Calculated properties

CrB-type YSi by r2SCAN => mean atomic volume 21.7 Å³/atom
orthorhombic OsB2 (No. 59) by HSE06+D3 => mean atomic volume 8.8 Å³/atom [observed: volume 9.14 Å³/atom (diffraction)]